DFT results

DFT-PBE run on intermetallic MnZn3 (P63/mmc, No. 194), (0001) surface, 8.7 Å thick film finished: computed band gap = 0.00 eV
DFT-PBE run on hafnium titanium vanadium silicide HfTi2VSi4 (Pmmm, No. 47) finished: computed band gap = 0.00 eV
PBE0@PBE run on gallium aluminum nitride Ga5AlN6 (Cm, No. 8), neutral Al-on-Ga antisite (site 1 of 5), periodic cell with 24 atoms finished: computed widest band gap in the vicinity of the Fermi level = 4.184 eV, computed occupied-unoccupied gap = 4.184 eV
DFT-PBE run on ordered Be4CuMg0.5Cd0.5 (P-4m2, No. 115) finished: N(E) within ~0.4 eV of EF = 0.177 states/eV per atom
LAK run on wurtzite CuI (P63mc), Mn substituting for Cu, 1 in 18 (remark: doubtful: it includes the strain energy of another functional's geometry) finished: substitutional energy = 1.11 eV
PET-OMAD-S+D3(BJ) (machine-learned potential) run on InGaSe2 (R3m) finished: cell volume per atom = 25.0 Å^3/atom
HSE06@PBE run on InAlN2 (R3m), (11-20) surface, 8.3 Å film finished: computed band gap = 1.73 eV [lab value: Al0.5In0.5N (alloy, wurtzite, P63mc): optical gap 2.56 eV (film, sputtered on sapphire, degenerate n-type 10^20-10^21 cm-3, Burstein-Moss shifted)]
MACE-MPA-0 (machine-learned potential) run on ordered NbZr0.5Ti0.5O4 (Pm, No. 6) finished: cell volume per atom = 11.1 Å^3/atom
DFT-r2SCAN run on ordered GaTe0.25Se0.25S0.5, 2D form finished: computed band gap = 2.26 eV
PET-OMat-S (machine-learned potential) run on ordered In0.2Al0.8Sb (Cm, No. 8), Cd atom occupying an Al lattice site (site 3 of 4), substituted fraction x = 1/12 finished: substitutional energy = 0.47 eV
MACE-MPA-0 (machine-learned potential) run on intermetallic CuNi3Al4 (Im-3m, No. 229) finished: cell volume per atom = 12.2 Å^3/atom
HSE06@PBE run on anatase HfO2 (I41/amd, No. 141), (110) surface, 5.6 Å thick film finished: computed minimum direct band gap = 5.514 eV [lab value: bulk HfO2 (monoclinic, P21/c): smallest direct gap 5.61 eV (powder, 300 K, diffuse reflectance)]
WC run on aluminum sulfide Al2S3 (R-3c, No. 167), (0001) surface, 10.9 Å thick film (remark: doubtful: it includes the strain energy of another functional's geometry) finished: surface energy σ = 0.27 J/m²
SevenNet-0 (machine-learned potential) run on hexagonal close-packed Ni, (0001) surface, 10.2 Å thick film finished: surface energy σ = 1.68 J/m² [lab value: Ni (Fm-3m): mean surface energy 1.86 J/m²]
DFT-PBE run on TaSbO5 (Pm), Sn substituting for Sb, 1 in 4 (remark: doubtful) finished: net magnetic moment of the simulation cell (spin only) = 0.258 μB, maximum local spin moment = 0.032 μB
DFT (LDA) run on ordered AlP0.75As0.25 (Amm2, No. 38), Mg atom occupying an Al lattice site (next to 4 P), biaxial ε∥ = -1.2% on (001), doping level 1/16 finished: a = 3.838 Å, b-axis lattice constant = 7.675 Å, c lattice constant = 11.24 Å, avg. dopant–NN distance (4 neighbors) = 2.485 Å, change in cell volume per atom = 1.107 %
DFT-PBE run on palladium platinum germanide Pd5PtGe3 (Amm2, No. 38), (010) surface, 11.5 Å thick film finished: N(E) within ~0.2 eV of EF = 0.290 states/eV per atom
revPBE run on alpha-Sn (Fd-3m) (remark: doubtful) finished: N(E) within ~0.2 eV of EF = 0.074 states/eV per atom
DFT-PBE run on gold iron selenide AuFeSe2 (R3m, No. 160), (11-20) surface, 4.1 Å thick film finished: N(E) within ~0.2 eV of EF = 1.088 states/eV per atom, spin polarization near EF = 0.77 %, maximum local spin moment = 3.182 μB
PBE+D3(BJ) run on BiSb3Se3Te3 (Cm, No. 8) finished: a = 7.232 Å, b-axis lattice constant = 4.176 Å, c lattice constant = 19.46 Å
rSCAN run on chalcopyrite AlCuS2 (I-42d, No. 122) finished: computed band gap = 2.13 eV [lab value: band gap 3.5 eV (optical absorption and thermoreflectance)]
DFT-HSE06 run on wolframite-type MoMnO4, W atom occupying a Mo lattice site, substituted fraction x = 1/4 finished: computed occupied-unoccupied gap = 1.644 eV, net magnetic moment of the simulation cell (spin only) = 0.000 μB, maximum local spin moment = 4.430 μB
DFT-r2SCAN run on ordered W0.5Mo0.5Te2, Sc atom occupying a Mo lattice site in a sheet, substituted fraction x = 1/6 finished: work function φ = 4.77 eV
DFT-PBEsol run on Li2Fe2PAs (P4mm), Mg substituting for Li (next to 4 As, 4 Fe and 1 P), 25% Mg finished: N(E) within ~0.4 eV of EF = 0.499 states/eV per atom